With hybrid DFT (HSE06), we obtain for Cs₂MgSi₄ in I222, No. 23 a computed Eg of 1.79 eV.
Experiment gives Cu2ZnGeSe4 (I-4) a band gap of 1.38 eV (powder, diffuse reflectance). Calculations on Cu2ZnGeSe4 in I-4 with DFT (r2SCAN) yield a computed Eg of 0.31 eV.
With DFT (r2SCAN), we obtain for Mg₃Pt₅O₈ in P-4m2, No. 115 a computed Eg of 0.00 eV.
Calculations on Mg2TeS in I-42d with HSEsol yield a computed Eg of 3.32 eV.
With hybrid DFT (HSE06), we obtain for Rb₂HgTe in Fm-3m, No. 225 a computed Eg of 2.63 eV.
Calculations on scheelite hafnium germanate with r²SCANh yield a computed Eg of 6.03 eV.
With hybrid DFT (HSE06), we obtain for NiTa₂Se₂S₃ in C2/m, No. 12 a computed Eg of 0.00 eV.
As measured, LiBO2 (P21/c) has an optical gap of 7.56 eV (vacuum-UV transmission cutoff). Calculations on lithium metaborate in Pna2₁, No. 33 with hybrid DFT (HSE06) yield a computed Eg of 10.07 eV.